DFT results

HSE06 predicts that the (100) surface plane of pyrite-type palladium(II) fluoride (top layer F, then Pd, from the bulk band edges) has an EA of 4.5 eV.
r²SCAN gives orthorhombic CaTiO3 (Pnma) a V/N of 11 Å^3/atom. Measurements on it find a volume of 11.18 Å³/atom (diffraction).
r²SCAN gives the (011) surface plane of monoclinic sodium tellurite (Na2TeO3) (P21/c) (top layer O, then Te) a Δz of surface O (positive away from the slab center) of -0.11 Å.
HSE06 gives the (001) surface of anorpiment (As2S3) (P-1) (ending in S over As, S, As, S and S, from the bulk band edges) an EA of 3.4 eV.
r²SCAN predicts that L10 FeNi (P4/mmm) has a net magnetic moment μ of 1.8 Bohr magnetons per atom. As measured, Fe0.5Ni0.5 (alloy, Fm-3m) has a saturation moment per atom of 1.69 μB (experimental value quoted from Swartzendruber et al.).
r2SCAN+rVV10 with HSE06 band edges predicts that a vacant hydrogen site in orthorhombic C6H7N3O3 (P212121) (4a position, fractional coordinates 0.05, 0.38, 0.37, equilibrated with the crystal's decomposition phases) has a formation energy for EF in the middle of the band gap of 1.33 eV.
r2SCAN+U gives the (11-1) surface plane of monoclinic Rb4Fe2O5 (C2/c) (top layer RbO, then Rb) a Δz of surface O (positive away from the slab center) of -0.09 Å and a Δz of surface Rb (positive away from the slab center) of 0.03 Å.
HSE06 gives the (111) surface plane of orthorhombic Ni3O4 (Cmmm) (top layer Ni, then O, from the bulk band edges) an ionization energy of 6.2 eV.
r²SCAN gives the (001) surface of KPO3NH3 (P21/c) (ending in K over O, from the bulk band edges) an ionization energy of 5.6 eV.
r2SCAN with HSE06 band edges predicts that fluorine-site oxygen in orthorhombic barium fluoride (Pnma) (4c (0.36, 0.25, 0.43)) has a trap level Et − Ev (+2/+1) of 1.22 eV, a trap depth Ec − Et (+2/+1) of 7.90 eV, a trap level Et − Ev (+1/0) of 1.88 eV, a trap depth Ec − Et (+1/0) of 7.24 eV, a trap level Et − Ev (0/-1) of 4.17 eV and a trap depth Ec − Et (0/-1) of 4.95 eV.
r2SCAN+rVV10 with HSE06 band edges gives P on S's site in RhSF (P3m1) a zero-phonon energy for hole capture at a centre of charge -1 of 1.07 eV, an E_rel (h⁺ capture at q = -1) of 0.37 eV, an avg. phonon energy (h⁺ capture at q = -1) of 28 meV, a lower bound on the Huang–Rhys factor S for hole capture in charge state -1 of 13.5, a crossing-point barrier for nonradiative multiphonon hole capture by the center in charge state -1 of 0.33 eV and an emission peak energy for radiative hole capture in charge state -1 of 0.70 eV.
r²SCAN gives the (100) surface plane of orthorhombic CaMgOS (Pca21) (top layer Mg, then O, from the bulk band edges) an EA of 1.7 eV.
r2SCAN+U gives the (100) surface plane of monoclinic Mg2Ni3O8 (C2/m) (top layer Mg, then 4 O, from the bulk band edges) an ionization energy of 9.1 eV.
HSE06 predicts that gallium-site iron in orthorhombic Ga2GeO5 (Cmcm) has a trap level Et − Ev (+2/+1) of 0.43 eV, a trap depth Ec − Et (+2/+1) of 4.12 eV, a trap level Et − Ev (+1/0) of 0.94 eV, a trap depth Ec − Et (+1/0) of 3.61 eV, a trap level Et − Ev (0/-1) of 3.71 eV and a trap depth Ec − Et (0/-1) of 0.84 eV.
r2SCAN with HSE06 band edges gives lithium-site magnesium in monoclinic lithium orthoniobate (Li3NbO4) (P2/c) (2e Wyckoff site, (x, y, z) = (0, 0.63, 0.25)) a trap level Et − Ev (+1/0) of 4.37 eV and a trap depth Ec − Et (+1/0) of 1.11 eV.
r²SCAN gives dilute-limit Sc incorporation in hafnium indium carbide MAX phase (remark: it replaces Hf) an E_sol at the solubility limit of 0.38 eV and a volume change of 2.7 Å³ per solute atom.
r²SCAN gives the (01-15) surface plane of rhombohedral AuInO2 (R-3m) (top layer a half layer of Au, then O, from the bulk band edges) an EA of 4.8 eV.
r²SCAN predicts that the (10-11) surface plane of hexagonal La2RhAl3 (P63/mmc) (top layer a half layer of La, then Al) has a work function of 3.3 eV.
r2SCAN with HSE06 band edges predicts that a copper-on-aluminum antisite in tetragonal CuAl3As2Se2 (P-4m2) (1d site at (0, 0, 0.5), at the chemical potential limit giving the lowest defect formation energy) (remark: further charges may be stable) has a formation energy for EF in the middle of the band gap of 0.65 eV.
HSE06 gives silicon-site boron in cubic TiFeRuSi (F-43m) a trap level Et − Ev (0/-1) of 0.00 eV and a trap depth Ec − Et (0/-1) of 1.37 eV.
RPA+ on r2SCAN's orbitals predicts that Ti migration by the interstitial mechanism in HfO2 (monoclinic, charge +4) (remark: this method missed its lab check) has a migration energy Em parallel to [1 0 1] of 2.42 eV.
r²SCAN gives the complex formed by silicon-site aluminum and the lithium interstitial in quartz (silica) (P3221) a binding energy (energy cost of separating the pair) for Al_Si^{0} + Li_i^{+1} ⇌ (Al_Si-Li_i)^{+1} of 0.37 eV and a binding energy (energy cost of separating the pair) for Al_Si^{-1} + Li_i^{+1} ⇌ (Al_Si-Li_i)^{0} of 1.34 eV.
r2SCAN+U gives the (110) surface of Mg2NiTa2O8 (C2/c) (ending in O over O) a height of occupied surface states above the valence-band maximum (VBM) of 0.19 eV, an energy separation of unfilled surface states below the conduction-band bottom of 0.47 eV and a directionally averaged tensile surface stress of 0.3 N/m.
r2SCAN+rVV10 predicts that the (11-1) surface plane of monoclinic bismuth oxyselenide (Bi2O2Se) (C2/c) (top layer Se, then BiO, from the bulk band edges) has an EA of 3.8 eV.
r2SCAN+rVV10 with HSE06 band edges gives the terbium self-interstitial in trigonal Tb2SiCl2 (P-3m1) (under the most favorable growth conditions for the defect) (remark: further charges may be stable) a defect formation energy of the +3 charge state for EF at the valence band edge of 0.65 eV and a defect formation energy of the +2 charge state for EF at the valence band edge of 0.70 eV.
r²SCAN predicts that the (111) surface of CuV2S4 (Fd-3m) (ending in V over Cu and, on the other side, ending in Cu over 4 S) has a mean surface excess energy per unit area of 0.84 J/m2 and a mean surface stress (fxx + fyy)/2 (tension positive) of -0.1 N/m.
r²SCAN gives the (001) surface plane of monoclinic Ca2NiZn (P21/m) (top layer Ca, then Zn) a surface energy per unit area of 0.8 J/m2.
r2SCAN+rVV10 gives the (001) surface plane of orthorhombic CsAgBr2 (Cmcm) (top layer CsAgBr2, then CsAgBr2) a directionally averaged tensile surface stress of 0.4 N/m.
r²SCAN gives a randomly mixed alloy of Zr1.25Sc3.75Sn3 (P63/mcm) a V/N of 23 Å^3/atom.
HSE06 predicts that the (210) surface of MgNiO2 (P4/mmm) (ending in NiO over MgO, from the bulk band edges) has an ionization energy of 6.1 eV.
r²SCAN gives the (011) surface of PuCoAl (Amm2) (ending in Pu over Co, Al and PuCoAl) a Δz of surface Pu (positive away from the slab center) of -0.21 Å.
r²SCAN gives a neutral Ga vacancy in Ba2AgZn4Ga3 (P-4m2) (site 2g at 0 0.5 0.63, Ga-rich) an unrelaxed E_form of 1.60 eV and a ΔM_net of 0.0 Bohr magnetons.